{"compound": "yttrium indium hafnium telluride YInHfTe₅", "space_group": "P1, no. 1", "method": "r²SCAN+rVV10", "cell volume per atom [Å³/atom]": 34.4}
{"compound": "sodium iron oxide NaFeO₂", "space_group": "R3, no. 146", "method": "r²SCAN", "cell volume per atom [Å³/atom]": 15.8, "experiment": "NaFeO2 (Pna21): volume 13.60 Å³/atom (diffraction)"}